Calculated properties

When Sc3Al2N5 [I4/mmm] is calculated with DFT (r2SCAN), the volume per atom is 10.4 Å3/atom.

As measured, YNbO4 (C2/c) has a volume of 12.22 Å³/atom (diffraction). When fergusonite YNbO₄ [C2/c] is calculated with PET-OMat-S (machine-learned potential), the volume per atom is 12.7 Å3/atom.

When ZnTeO₄ [P2/c] is calculated with hybrid DFT (HSE06), the volume per atom is 11.2 Å3/atom.

We ran mBEEF on CaLa2Cu [P4/mmm] and found that its volume per atom is 32.8 Å3/atom.